Simulation summary

A C interstitial defect in α-Zr5Si4 was studied in DFT (r2SCAN), where its binding energy of one added C atom equals -0.40 eV, its volume that one added C atom takes up equals 6.8 Å³ and its change of the cell's net moment with one C atom added equals 0.00 μB. Cu2MgSiSe3S [Pmn21] was studied in DFT (r2SCAN), where its volume equals 21.1 Å³/atom. tetragonal GdNiGa3Ge(0 0 1) [I4mm] was studied in DFT (r2SCAN), where its surface energy equals 0.97 J/m2. Within DD-r2SCANH with spin-orbit coupling, tetragonal NaBa4Ga2B8O18Br3 [P42nm] is found to have an excess of the least direct gap over the band gap by DD-r2SCANH of 0.00 eV. Within r2SCAN+rVV10, a neutral missing Te atom in orthorhombic InGe2Te3 [Immm] is found to have a change of the net moment by a vacancy of 0.00 μB. Within DFT (r2SCAN), orthorhombic LaNi [Cmcm] is found to have a density of 7.22 g/cm³, an energy above competing phases of -15 meV/atom, a cohesive energy of 4.54 eV/atom and a states at Fermi level of 0.78 per eV per atom. monoclinic barium gallate [P21] was studied in hybrid DFT (HSE06), where its calculated band gap equals 4.95 eV. Within DFT (r2SCAN), cubic Cu23In6 [Fm-3m] is found to have an adsorption energy of OH by r2SCAN of -0.89 eV, an adsorption energy of Cl by r2SCAN of -1.91 eV and an adsorption energy of Cl less that of OH by r2SCAN of -1.02 eV. Zr3ON [C2/m] was studied in DFT (r2SCAN), where its calculated band gap equals 0.00 eV. Within r2SCAN+rVV10, orthorhombic indium antimony telluride [Immm] is found to have an elongation of the equilibrium shape of 1.01, a flatness of the equilibrium shape of 1.03, a mean surface energy of the equilibrium shape of 0.457 J/m², a formation energy of a 5 nm particle of -0.205 eV per atom and a sphericity of the equilibrium shape of 0.89. Within DFT (r2SCAN), monoclinic Zr2Ni7 [C2/m] is found to have a volume of 12.6 Å³/atom. Experiment gives it a volume of 12.76 Å³/atom (diffraction). m-lanthanum orthoniobate was studied in HSE06 with spin-orbit coupling where it matters, at 300 K, where its density-of-states mass of the electrons in HSE06 equals 1.54 mₑ. Within DFT (r2SCAN), orthorhombic Ni3IrGe2 [Pmc21] is found to have a shear modulus of 59 GPa and a Young's modulus of 161 GPa. triclinic K2Nb3F9 [P-1] was studied in DFT (r2SCAN), where its net magnetic moment equals 0.00 μB/atom. Within DFT (r2SCAN), the dilute limit of As doping in orthorhombic Co6Ge2Si [Amm2] is found to have a heat of solution of As on Ge's site of -0.04 eV, a heat of solution of As on Ge's site at saturation of 0.43 eV and a change of volume by one atom of As on Ge's site of 0.0 Å³. Within r2SCAN+rVV10, orthorhombic YSc2O4(1 3 0) [Cmmm] is found to have a surface energy of 0.46 J/m2. cubic antiperovskite K3OBr was studied in hybrid DFT (HSE06), where its calculated band gap equals 2.15 eV. monoclinic Co4Al5Si [C2/m] was studied in DFT (r2SCAN), where its density equals 5.09 g/cm³, its energy above competing phases equals 99 meV/atom, its cohesive energy equals 4.54 eV/atom and its states at Fermi level equals 0.54 per eV per atom. orthorhombic Ti2TaWB4 [Pmm2] was studied in DFT (r2SCAN), where its shear modulus equals 228 GPa and its Young's modulus equals 535 GPa. The (101) surface of Sc5TeSe5 [C2/m] was studied in DFT (r2SCAN), where its work function equals 3.43 eV. Within HSE06 with spin-orbit coupling where it matters, averaged at 300 K, over all directions, monoclinic ordered CdGeAs0.5P1.5 [C2] is found to have a mean hole mass in HSE06 of 0.31 mₑ. Within DFT (r2SCAN), orthorhombic Zr2Ni2Cu [Immm] is found to have a volume of 15.4 Å³/atom. Within hybrid DFT (HSE06), a neutral missing O atom in cubic silver(I) molybdate [Fd-3m] (μ_O at the O-rich limit) is found to have a formation energy of 3.22 eV. triclinic Bi17Sc6GaO36 [P1] was studied in r2SCANh, where its formation energy equals -1.87 eV/atom.